Computed values

Al3TeSe2 [C2/m]; r2SCAN+D3(BJ) (remark: doubtful); effective mass of electrons: 0.55 m0
WIr5 [Amm2], (100) in-plane biaxial strain of +1.2%; DFT-r2SCAN; maximum distance from W to its first-shell neighbors: 2.809 Å; strain along the (100) plane normal: -0.791 %
NaCdF3 [R3c]; DFT (LDA); mean atomic volume: 13 A^3/atom
A-type Y2O3, uniaxially strained by -1.2% along [1-100]; PBEsol0; computed E_gap: 6.4 eV; vs expt.: unstrained Y2O3 (Ia-3): band gap 5.6 eV (approximate)
WNi4 [I4/m], +2.4% uniaxial strain along [110]; PET-OMat-S (machine-learned potential); mean atomic volume: 12 A^3/atom; vs expt.: unstrained WNi4 (I4/m): volume 11.67 Å³/atom (diffraction)
In6TaVO8 [Pmm2], -0.8% biaxial strain in the (001) plane; DFT-HSE06; computed smallest valence-to-conduction band gap at the same k-point: 2.143 eV; E_strained − E_unstrained: 0.550 meV/atom; ⟨σ_∥⟩ (tension positive): -0.489 GPa
ScCo5 [P6/mmm]; DFT-r2SCAN; density of states N(E) averaged over approximately E_F ± 0.2 eV: 1.109 states/eV per atom; spin polarization near E_F: -70.53 %; maximum site-projected spin moment: 1.807 Bohr magnetons
Na2SrSe2 [P-3m1], (11-20) in-plane biaxial strain of +1%; PBEsol+D3(BJ); harmonic mean of the directional hole effective masses: 0.620 m0; E_strained − E_unstrained: 0.994 meV/atom; ⟨σ_∥⟩ (tension positive): 0.664 GPa
TiPdGe [Pnma], at a pressure of 20 GPa; OFR2; mean atomic volume: 14 A^3/atom; vs expt.: TiPdGe (P-62m) at ambient pressure: volume 15.52 Å³/atom (293 K, diffraction)
TaAu3 [P-6m2]; TM; density of states N(E) averaged over approximately E_F ± 0.2 eV: 0.453 states/eV per atom; mean Fermi speed: 6.095 10⁵ m/s
GaAlSe2 [I4/mcm], (001) in-plane biaxial strain of +1%; PET-MAD-S 1.6 (machine-learned potential); E_strained − E_unstrained: 0.843 meV/atom; ⟨σ_∥⟩ (tension positive): 0.552 GPa
MgCd5S6 [C222]; DFT-PBEsol; effective mass of electrons: 0.15 m0
Ba2Li2STeF2 [P4mm]; DFT (LDA); computed smallest valence-to-conduction band gap at the same k-point: 2.550 eV
ZnTl3AsSe4 [P1], same cell size and shape as ZnIn3AsSe4; DFT (LDA) (remark: doubtful: the gap is so narrow that the bands may be crossed or inverted); computed smallest valence-to-conduction band gap at the same k-point: 0.136 eV
SnPb4S2Te3 [I4mm], (001) in-plane biaxial strain of -0.8%; PET-OMAD-S (machine-learned potential); E_strained − E_unstrained: 1.577 meV/atom; ⟨σ_∥⟩ (tension positive): -1.080 GPa
Pd7Ge [Fm-3m]; AM05; Hill-averaged Poisson ratio: 0.377; longitudinal sound velocity v_l (polycrystalline): 4.872 km/s; transverse wave speed c_T in a polycrystalline solid: 2.162 km/s; θ_D^el: 298.3 K